When SnZnSi2O6 (C2/c) (+0.75% biaxial strain in the (100) plane) is calculated with DFT-r2SCAN, the cell length a is 10.80 angstrom, the unit-cell parameter b is 9.683 angstrom, the lattice parameter c is 5.481 angstrom, the ρ is 4.157 g/cm^3, the mean nearest-neighbor separation is 1.708 angstrom and the distance from silicon to the closest atom in its first coordination shell is 1.612 angstrom.
Experimentally, Cu3Au (Pm-3m) has a Debye temperature of 284 K. We ran EAM (force field) on L12 Cu3Au (Pm-3m) and found that its longitudinal acoustic velocity (polycrystalline average) is 3.351 km/s, its vt (polycrystal) is 1.413 km/s and its θD from elastic constants is 201.3 K.
We ran DFT (LDA) on RuNi (R-3m) (+1.6% biaxial strain in the (0001) plane) and found that its V/N is 12.0 A^3/atom.
When GeN8Si4Zr (No. 6) (biaxial ε∥ = -3.6%, (001) plane) is calculated with GLLB-SC, the theoretical bandgap energy is 3.91 eV.
We ran SevenNet-0 (machine-learned potential) on Bi2SrV (No. 139) and found that its lowest Γ-point phonon frequency excluding acoustic modes (imaginary reported as negative) is 28.35 1/cm.
We ran DFT-PBE on Li2LaPb (Fm-3m) and found that its ρ is 6.594 g/cm^3, its mean nearest-neighbor separation is 3.088 angstrom, its cell length a is 7.131 angstrom and its ⟨d⟩ from the La site to its 8 NNs is 3.088 angstrom.
In the lab, LiTaO3 (R3c) shows a band gap of 4.8 eV (powder, UV-vis diffuse reflectance). We ran vdW-DF on lithium tantalate (No. 14) and found that its theoretical bandgap energy is 4.02 eV.
We ran SevenNet-l3i5 (machine-learned potential) on Sc2TiAlO6 (P4/mmm) and found that its C44 is 69.66 GPa, its Hill-averaged Poisson ratio is 0.314, its longitudinal acoustic velocity (polycrystalline average) is 8.589 km/s, its vt (polycrystal) is 4.473 km/s and its θD from elastic constants is 678.9 K.
When Ge2SiC (P-4m2) (+1% biaxial strain in the (001) plane) is calculated with PET-MAD-S 1.6 (machine-learned potential), the strain energy is 1.920 meV/atom and the direction-averaged in-plane stress σip (positive for tension) is 1.819 GPa.
When HgF2 (Fm-3m) (at 2.5 GPa) is calculated with GW (G₀W₀@PBE), the theoretical Eg^dir is 2.609 eV.
When S7SeSn4 (No. 156) (+1.5% uniaxial strain parallel to [0001]) is calculated with r2SCAN+D3(BJ), the me* is 0.37 m_0.
We ran GLLB-SC on GeO2Sn (No. 36) (under 1 GPa) and found that its theoretical bandgap energy is 2.60 eV.
We ran CHGNet 0.3.0 (machine-learned potential) on NbSi6Ta2 (No. 21) (biaxial ε∥ = -0.5%, (001) plane) and found that its V/N is 14.7 A^3/atom.
When HfCrSb2 (P-3m1) is calculated with AM05 (remark: not the ground state), the theoretical bandgap energy is 0.00 eV.
We ran vdW-DF2 on a two-dimensional structure of Se4SnZr and found that its work function φ is 6.11 eV.
When S2Se2TiZr (No. 156) is calculated with r2SCAN+rVV10, the reciprocal of the direction-averaged inverse hole effective mass is 0.202 m_0, the modulus of rigidity (Hill average) is 25.66 GPa, the isotropic Young's modulus in the Voigt–Reuss–Hill (VRH) scheme is 62.62 GPa, the C11 is 132.1 GPa and the C12 is 29.57 GPa.
We ran MACE-MPA-0 (machine-learned potential) on Ba3O9SnTi2 (No. 25) (+4.5% uniaxial strain parallel to [010]) and found that its strain energy is 15.06 meV/atom and its uniaxial stress (tension positive) is 7.408 GPa.
When a sheet of ZrSeTe is calculated with DFT-PBE, the theoretical Eg^dir is 0.738 eV.
When As2In6P3Sb (No. 1) is calculated with MACE-MPA-0+D3(BJ) (machine-learned potential), the bulk elastic modulus is 62 GPa.
We ran DFT-PBE on PtAgRh3 (R3m) and found that its enthalpy of formation is 0.10 eV atom⁻¹.
As measured, Rh (Fm-3m) has a bulk modulus of 282 GPa (298 K). We ran DFT (LDA) on face-centered cubic rhodium metal and found that its bulk elastic modulus is 319 GPa.
We ran PET-OMat-S (machine-learned potential) on Co3Fe (No. 123) and found that its V/N is 11.1 A^3/atom.
We ran PET-OMat-S (machine-learned potential) on Fe6PtGa (P4/mmm) and found that its V/N is 12.5 A^3/atom.
When Ge2SiSn (No. 122) (biaxial ε∥ = -3%, (001) plane) is calculated with DFT-r2SCAN, the reciprocal of the direction-averaged inverse hole effective mass is 0.108 m_0.